Computed values

Formula & Symmetry & Case & Functional & Remark & Result & experiment \\
\hline
TiInN2 & No. 12 & - & PBEsol & doubtful: it includes the strain energy of another functional's geometry & formation energy -0.63 eV per atom & - \\
SnBi & I-4m2 & - & PET-OMat-S (machine-learned potential) & without LO-TO splitting & highest zone-center phonon frequency 75 cm⁻¹ & - \\
TaRu & R-3m & - & PBEsol & - & volume 15.7 Å³ per atom & TaRu (P4/mmm): volume = 15.37 Å³/atom (diffraction) \\
rocksalt chromium(III) nitride & - & - & PBEsol & not the ground state; without LO-TO splitting & highest zone-center phonon frequency 286 cm⁻¹ & CrN (Fm-3m): highest zone-centre phonon = 403 cm⁻¹ (film, 300 K, far-infrared ellipsometry) \\
Fe2PI & No. 156 & constrained to the Mn2PI lattice & rev-vdW-DF2 & - & theoretical band gap 0.00 eV & - \\
SnSb2S2Te2 & I-4m2 & - & PET-MAD-S 1.6 (machine-learned potential) & - & formation energy -0.06 eV per atom & - \\
Ba3Sn2TiO9 & P4/mmm & +1.6% biaxial strain in the (100) plane, other dimensions held & PBEsol & - & energy relative to the unstrained cell 7.355 meV/atom; mean in-plane stress, positive in tension 5.600 GPa & - \\
stannous telluride & - & nanosheet & PBEsol & - & ionization potential 3.96 eV & - \\
W2CGe & No. 194 & - & r2SCAN & - & density of states within about 0.2 eV of the Fermi level 0.441 states/eV per atom & - \\
ordered Hf0.5Zr0.5N & No. 123 & - & LAK & - & density of states within about 0.2 eV of the Fermi level 0.313 states/eV per atom; mean Fermi velocity 10.06 10⁵ m/s & - \\
germanium disulphide & No. 154 & - & PBE+SOC & - & theoretical smallest direct gap 1.830 eV & - \\
aluminium & No. 166 & - & r2SCAN & - & density of states within about 0.4 eV of the Fermi level 0.203 states/eV per atom & - \\
Ga4PAsSb2 & No. 1 & ordered P1 structure with 54% unlike-atom pairs & PBE & - & volume 25.9 Å³ per atom & - \\
PtNi5Al2 & No. 166 & - & PBEsol & - & volume 11.7 Å³ per atom & - \\
gallium monotelluride & - & nanosheet & rSCAN & - & ionization potential 5.60 eV & - \\
Cd6As3Bi & No. 166 & - & PBE & - & density of states within about 0.2 eV of the Fermi level 0.394 states/eV per atom & - \\
Hf2Si3CGe4 & R3m & - & PBEsol & - & volume 17.3 Å³ per atom & - \\
CoIr & P-3m1 & - & MACE-MPA-0 (machine-learned potential) & - & formation energy 0.09 eV per atom & - \\
BaPbZr2O6 & No. 25 & under biaxial strain of -2% in the (001) plane & PBEsol & without LO-TO splitting & highest zone-center phonon frequency 757 cm⁻¹ & - \\
NaLuPd6O8 & No. 200 & - & LAK & - & theoretical band gap 0.00 eV & - \\
ordered In0.25Ga0.75Te & No. 156 & (0001)-plane biaxial strain: +3%, cell clamped out of plane & MACE-MPA-0+D3(BJ) (machine-learned potential) & - & energy relative to the unstrained cell 13.96 meV/atom; mean in-plane stress, positive in tension 2.247 GPa & - \\
Hf3ZrCN3 & No. 38 & - & PET-OMAD-S (machine-learned potential) & - & formation energy -1.77 eV per atom & - \\
GST-124 & - & nanosheet, +1% in-plane uniaxial strain perpendicular to the shortest lattice vector, other dimensions fixed & HSE06@PBE & - & theoretical smallest direct gap 0.771 eV & - \\
Ta2NbMoP4 & No. 156 & (0001)-plane biaxial strain: +4.5%, cell clamped out of plane & r2SCAN & - & mean distance to the nearest neighbour 2.572 Å; shortest distance from Mo to its first shell of neighbours 2.537 Å; longest distance from Mo to its first shell of neighbours 2.539 Å & - \\
molybdic anhydride & No. 221 & - & PBE & - & volume 13.9 Å³ per atom & MoO3 (Pnma): volume = 12.69 Å³/atom (diffraction) \\
A15 trivanadium silicide & - & under biaxial strain of +3% in the (001) plane & PBEsol & - & volume 13.0 Å³ per atom & unstrained V3Si (Pm-3n): volume = 13.24 Å³/atom (diffraction) \\
cubic perovskite lanthanum cobaltate & - & external pressure of 2.5 GPa & LDA & doubtful: the result may owe much to the strain of another method's geometry & density of states within about 0.2 eV of the Fermi level 0.866 states/eV per atom; spin polarisation near the Fermi level -80.52 %; largest spin moment on one atom 1.284 μB & - \\
Nb4Al3C6 & No. 194 & - & MACE-MPA-0 (machine-learned potential) & - & formation energy -0.37 eV per atom & - \\
GaB5N3P3 & No. 38 & external pressure of 1 GPa & GFN1-xTB (tight binding) & - & volume 13.3 Å³ per atom & - \\
MgZnO2 & Cm & +2% biaxial strain in the (100) plane, other dimensions held & rigid-ion Morse (force field) & - & energy relative to the unstrained cell 8.684 meV/atom; mean in-plane stress, positive in tension 5.662 GPa & - \\
stannic sulfide & No. 227 & under biaxial strain of +2.25% in the (001) plane & LDA & - & mean electron effective mass 0.45 electron masses & - \\
NbSTe & P-6m2 & - & r2SCAN & - & density of states within about 0.2 eV of the Fermi level 1.144 states/eV per atom & - \\